ZnPt4 (I4/m) by r2SCAN meta-GGA → volume per atom 15.0 Å^3/atom
ordered Ba0.2Ca0.8Te (P63/mmc) by r²SCAN+rVV10 → volume per atom 33.9 Å^3/atom
K4Cs8SiTe3F10 (I4/mmm) by HSE06 hybrid DFT → volume per atom 29.4 Å^3/atom
RbSr4BiCu2O8 (P-1) by r2SCAN meta-GGA → volume per atom 16.1 Å^3/atom
WTi2C3 (P-3m1) by r2SCAN meta-GGA → volume per atom 10.2 Å^3/atom
Rh2TlO4 (P21/m) by r2SCAN meta-GGA → volume per atom 14.9 Å^3/atom
dolomite-type BaSnB2O6 by HSE06 hybrid DFT → volume per atom 12.9 Å^3/atom
Zr10Hf6LiO29N (P1) by r2SCAN meta-GGA → volume per atom 12.0 Å^3/atom
CsSc2S3 (P-3m1) by r2SCAN meta-GGA → volume per atom 22.9 Å^3/atom
IrAlLa2O6 (P21/c) by r2SCAN meta-GGA → volume per atom 11.8 Å^3/atom
Sm2SiO8Se (P-1) by r²SCAN+rVV10 → volume per atom 12.4 Å^3/atom
InLiSeS (P-3m1) by r²SCAN+rVV10 → volume per atom 24.0 Å^3/atom
W3TiLiSi8N16 (P-6m2) by r2SCAN meta-GGA → volume per atom 10.7 Å^3/atom
HfSn3O8 (P2/m) by r2SCAN meta-GGA → volume per atom 12.2 Å^3/atom
Al4SbAs3 (P-43m) by r²SCAN+rVV10 → volume per atom 24.3 Å^3/atom
Nb4NaC3S2 (P-3m1) by r2SCAN meta-GGA → volume per atom 13.5 Å^3/atom
Sn2RhNiCo2Mn2 (P-4m2) by r2SCAN meta-GGA → volume per atom 14.0 Å^3/atom
magnesium orthovanadate (P4332) by r²SCAN+U → volume per atom 11.0 Å^3/atom
K2HgCd2Te4 (Ibam) by r2SCAN meta-GGA → volume per atom 36.1 Å^3/atom
orthorhombic silver sulphate by HSE06 hybrid DFT → volume per atom 14.2 Å^3/atom; vs measured: volume = 13.40 Å³/atom (diffraction)
Mo2BiNaO8 (I-4) by r²SCAN+rVV10 → volume per atom 13.0 Å^3/atom
Cs2PdI2Cl4 (I4/mmm) by HSEsol → volume per atom 32.2 Å^3/atom; vs measured: volume = 33.15 Å³/atom (diffraction)
Cs2Pt3In4Sb (R-3m) by r²SCAN+rVV10 → volume per atom 28.9 Å^3/atom
HfSiS (P4/nmm) by r2SCAN meta-GGA → volume per atom 16.6 Å^3/atom; vs measured: volume = 16.52 Å³/atom (diffraction)
Be3ZnTe4 (Pmn21) by r2SCAN meta-GGA → volume per atom 24.0 Å^3/atom
NaNb9W4Se2 (P4/mmm) by r2SCAN meta-GGA → volume per atom 17.7 Å^3/atom
ScAl7P8 (P3m1) by r2SCAN meta-GGA → volume per atom 21.2 Å^3/atom
AlAu2ThSi (P4/nmm) by r2SCAN meta-GGA → volume per atom 19.6 Å^3/atom
Sc5Pd4Pt5ZnSn4 (I-4) by DFT-LDA → volume per atom 17.0 Å^3/atom
Zr2Hf2CdN3 (P63/mmc) by r2SCAN meta-GGA → volume per atom 14.4 Å^3/atom
Ru15Ti9Ge8 (F-43m) by r2SCAN meta-GGA → volume per atom 13.9 Å^3/atom
NaMoAs (R-3) by r²SCAN+rVV10 → volume per atom 21.1 Å^3/atom